Calculated properties

Task: estimate the PBE result for rhombohedral lithium cyanate (space group No. 160) (compare: mixture).
Answer: equilibrium volume V<sub>0</sub> (GGA-PBE) 11.39 A^3/atom and formation energy (DFT-PBE) -0.980 eV atom⁻¹

Q: What does PBE give for hexagonal MgBa<sub>2</sub>Li<sub>2</sub>CsF<sub>9</sub> (space group No. 194) (compare: mixture)?
A: The equilibrium volume V<sub>0</sub> (GGA-PBE) is 14.23 A^3/atom and the formation energy (DFT-PBE) is -3.369 eV atom⁻¹.

Task: estimate the PBE result for orthorhombic diboron trioxide (space group No. 43) (compare: structure).
Answer: equilibrium volume V<sub>0</sub> (GGA-PBE) 13.63 A^3/atom and formation energy (DFT-PBE) -2.363 eV atom⁻¹
When B2O3 (P3121) is measured, the volume is 9.05 Å³/atom (diffraction). When B2O3 (hexagonal, P3121) is measured, the formation enthalpy is -1272 kJ/mol, or -2.637 eV/atom.

Task: estimate the PBE result for B20 rhodium monosilicide (compare: structure).
Answer: equilibrium volume V<sub>0</sub> (GGA-PBE) 13.13 A^3/atom and formation energy (DFT-PBE) -0.789 eV atom⁻¹
Experimentally, it has a formation enthalpy of -122.17 kJ/mol. Experimentally, RhSi (P21/c) has a volume of 13.04 Å³/atom (diffraction).

Task: estimate the PBE result for VWC2 (space group P63/mmc) (compare: mixture).
Answer: equilibrium volume V<sub>0</sub> (GGA-PBE) 9.84 A^3/atom and formation energy (DFT-PBE) -0.297 eV atom⁻¹

Q: What does PBE give for hexagonal CoSrOSe (space group No. 186) (compare: mixture)?
A: The equilibrium volume V<sub>0</sub> (GGA-PBE) is 20.05 A^3/atom, the formation energy (DFT-PBE) is -1.464 eV atom⁻¹ and the max. atomic moment μ<sub>max</sub> (PBE) is 1.95 Bohr magnetons.

Q: What does PBE give for Li4ZnF6 (space group C2) (compare: mixture)?
A: The equilibrium volume V<sub>0</sub> (GGA-PBE) is 9.89 A^3/atom and the formation energy (DFT-PBE) is -2.750 eV atom⁻¹.

Q: What does PBE give for tetragonal tantalum tungsten platinum selenide (Ta<sub>11</sub>W<sub>3</sub>Pt<sub>2</sub>Se<sub>2</sub>) (space group No. 99) (compare: mixture)?
A: The equilibrium volume V<sub>0</sub> (GGA-PBE) is 18.27 A^3/atom and the formation energy (DFT-PBE) is -0.319 eV atom⁻¹.

Task: estimate the PBE result for rhombohedral barium cerium nickel oxide (Ba<sub>3</sub>CeNiO<sub>6</sub>) (space group No. 167) (compare: mixture).
Answer: equilibrium volume V<sub>0</sub> (GGA-PBE) 16.54 A^3/atom, formation energy (DFT-PBE) -2.492 eV atom⁻¹ and max. atomic moment μ<sub>max</sub> (PBE) 1.48 Bohr magnetons

Task: estimate the PBE result for cubic intermetallic NpRh<sub>2</sub>Sn (space group No. 225) (compare: elements).
Answer: equilibrium volume V<sub>0</sub> (GGA-PBE) 18.84 A^3/atom, formation energy (DFT-PBE) -0.381 eV atom⁻¹ and max. atomic moment μ<sub>max</sub> (PBE) 3.11 Bohr magnetons

Task: estimate the PBE result for YNi2Ge2 (space group I4/mmm) (compare: unasked).
Answer: equilibrium volume V<sub>0</sub> (GGA-PBE) 16.29 A^3/atom and formation energy (DFT-PBE) -0.697 eV atom⁻¹

Task: estimate the PBE result for cubic intermetallic HfZrCo<sub>4</sub> (space group No. 216) (compare: unasked).
Answer: equilibrium volume V<sub>0</sub> (GGA-PBE) 13.64 A^3/atom, formation energy (DFT-PBE) -0.345 eV atom⁻¹ and max. atomic moment μ<sub>max</sub> (PBE) 0.59 Bohr magnetons

Q: What does PBE give for Zr2CuSb3 (space group P-4m2) (compare: mixture)?
A: The equilibrium volume V<sub>0</sub> (GGA-PBE) is 22.32 A^3/atom and the formation energy (DFT-PBE) is -0.471 eV atom⁻¹.
As measured, Zr2CuSb3 (P-4m2) has a volume of 22.51 Å³/atom (diffraction).

Q: What does PBE give for hexagonal tantalum(IV) carbide (space group No. 194) (compare: structure)?
A: The equilibrium volume V<sub>0</sub> (GGA-PBE) is 11.38 A^3/atom and the formation energy (DFT-PBE) is -0.543 eV atom⁻¹.
In the lab, TaC (Fm-3m) shows a volume of 11.04 Å³/atom (diffraction) and a formation enthalpy of -35 kcal/mol (298 K).

Task: estimate the PBE result for orthorhombic zinc metasilicate (space group No. 67) (compare: mixture).
Answer: equilibrium volume V<sub>0</sub> (GGA-PBE) 14.38 A^3/atom and formation energy (DFT-PBE) -2.225 eV atom⁻¹
In the lab, ZnSiO3 (C2/c) shows a volume of 11.05 Å³/atom (diffraction). In the lab, ZnSiO3 (phase not stated) shows a formation enthalpy of -1260 kJ/mol (298 K).

Task: estimate the PBE result for MAX-phase GaMo<sub>2</sub>C (compare: mixture).
Answer: equilibrium volume V<sub>0</sub> (GGA-PBE) 13.43 A^3/atom and formation energy (DFT-PBE) -0.130 eV atom⁻¹

Q: What does PBE give for cubic Laves phase Ni<sub>2</sub>Ca (compare: unasked)?
A: The equilibrium volume V<sub>0</sub> (GGA-PBE) is 15.53 A^3/atom, the formation energy (DFT-PBE) is -0.191 eV atom⁻¹ and the max. atomic moment μ<sub>max</sub> (PBE) is 0.00 Bohr magnetons.

Task: estimate the PBE result for hexagonal cerium osmium boride (CeOs<sub>3</sub>B<sub>2</sub>) (space group No. 191) (compare: mixture).
Answer: equilibrium volume V<sub>0</sub> (GGA-PBE) 13.59 A^3/atom and formation energy (DFT-PBE) -0.358 eV atom⁻¹

Task: estimate the PBE result for rock-salt lanthanum monotelluride (compare: elements).
Answer: equilibrium volume V<sub>0</sub> (GGA-PBE) 34.12 A^3/atom and formation energy (DFT-PBE) -1.590 eV atom⁻¹
Experimentally, LaTe (Fm-3m) has a volume of 33.32 Å³/atom (diffraction) and a formation enthalpy of -279.2 kJ/mol (298 K, Knudsen effusion mass spectrometry).

Q: What does PBE give for cubic yttrium dodecaboride (space group No. 225) (compare: mixture)?
A: The equilibrium volume V<sub>0</sub> (GGA-PBE) is 8.10 A^3/atom and the formation energy (DFT-PBE) is -0.250 eV atom⁻¹.
Experiment gives YB12 (Fm-3m) a volume of 8.11 Å³/atom (diffraction).

Task: estimate the PBE result for monoclinic Li<sub>4</sub>SbS<sub>2</sub>Br<sub>3</sub> (space group No. 11) (compare: mixture).
Answer: equilibrium volume V<sub>0</sub> (GGA-PBE) 22.64 A^3/atom and formation energy (DFT-PBE) -1.187 eV atom⁻¹

Q: What does PBE give for triclinic OsGe<sub>4</sub>P<sub>4</sub> (space group No. 1) (compare: mixture)?
A: The equilibrium volume V<sub>0</sub> (GGA-PBE) is 18.61 A^3/atom and the formation energy (DFT-PBE) is -0.182 eV atom⁻¹.

Q: What does PBE give for hexagonal Al<sub>5</sub>C<sub>3</sub>N (space group No. 186) (compare: mixture)?
A: The equilibrium volume V<sub>0</sub> (GGA-PBE) is 11.50 A^3/atom and the formation energy (DFT-PBE) is -0.325 eV atom⁻¹.
In experiments on it, the volume is 11.22 Å³/atom (diffraction).

Q: What does PBE give for tetragonal strontium calcium fluoride (SrCaF<sub>4</sub>) (space group No. 123) (compare: mixture)?
A: The equilibrium volume V<sub>0</sub> (GGA-PBE) is 15.34 A^3/atom and the formation energy (DFT-PBE) is -3.910 eV atom⁻¹.

Q: What does PBE give for pyrophyllite dehydroxylate (Al<sub>2</sub>Si<sub>4</sub>O<sub>11</sub>) (compare: mixture)?
A: The equilibrium volume V<sub>0</sub> (GGA-PBE) is 14.43 A^3/atom and the formation energy (DFT-PBE) is -2.817 eV atom⁻¹.
Measurements on it find a volume of 13.06 Å³/atom (diffraction).

Q: What does PBE give for cubic intermetallic WFe<sub>4</sub>Al<sub>3</sub> (space group No. 229) (compare: mixture)?
A: The equilibrium volume V<sub>0</sub> (GGA-PBE) is 12.10 A^3/atom, the formation energy (DFT-PBE) is -0.306 eV atom⁻¹ and the max. atomic moment μ<sub>max</sub> (PBE) is 0.00 Bohr magnetons.

Q: What does PBE give for tetragonal BaK<sub>2</sub>SiO<sub>4</sub> (space group No. 140) (compare: mixture)?
A: The equilibrium volume V<sub>0</sub> (GGA-PBE) is 17.21 A^3/atom and the formation energy (DFT-PBE) is -2.379 eV atom⁻¹.

Q: What does PBE give for Y2Rh3PtSi4 (space group Ibam) (compare: mixture)?
A: The equilibrium volume V<sub>0</sub> (GGA-PBE) is 16.61 A^3/atom and the formation energy (DFT-PBE) is -1.106 eV atom⁻¹.

Q: What does PBE give for cubic dipotassium tetrafluorozincate (space group No. 227) (compare: structure)?
A: The equilibrium volume V<sub>0</sub> (GGA-PBE) is 18.35 A^3/atom and the formation energy (DFT-PBE) is -2.539 eV atom⁻¹.
In the lab, K2ZnF4 (I4/mmm) shows a volume of 15.42 Å³/atom (diffraction).

Q: What does PBE give for orthorhombic cesium bismuth hafnium oxide (CsBiHf<sub>2</sub>O<sub>6</sub>) (space group No. 26) (compare: mixture)?
A: The equilibrium volume V<sub>0</sub> (GGA-PBE) is 15.40 A^3/atom and the formation energy (DFT-PBE) is -2.567 eV atom⁻¹.